Calculations on a neutral silicon vacancy defect (VSi) in Al<sub>6</sub>CoSi<sub>2</sub> [P31m] (27-atom host supercell, chemical potentials taken from the elemental phases) with PBEsol yield an E<sub>f</sub> of 1.35 eV.

With r2SCAN+D3(BJ), we obtain for K2NiF4-type F<sub>4</sub>K<sub>2</sub>Zn a V/N of 15.0 Å^3/atom. Experimentally, it has a volume of 15.42 Å³/atom (diffraction).

With HSE06, we obtain for a neutral cobalt vacancy defect (VCo) (site 2 of 2) in CoMg [Fd-3m] (24 atoms per supercell) a DOS near E<sub>F</sub> (about ±0.4 eV) of 0.292 states/eV per atom, a spin polarization near E<sub>F</sub> of -8.30 %, a total spin magnetic moment of the cell of 19.79 μ_B and a maximum local spin moment of 2.177 μ_B.

Calculations on a substitutional antimony impurity at the sulfur site (SbS) (site 5 of 6) in anorpiment (As<sub>2</sub>S<sub>3</sub>) (substituted fraction x = 1/24) with HSE06+D3(BJ) yield a theoretical maximum gap around the Fermi energy of 1.363 eV, a theoretical occupied-unoccupied gap of 1.363 eV, a total spin magnetic moment of the cell of 1 μ_B and a maximum local spin moment of 0.394 μ_B. Experimentally, undoped As2S3 (amorphous) has an optical gap of 2.32 eV (298 K, Tauc gap).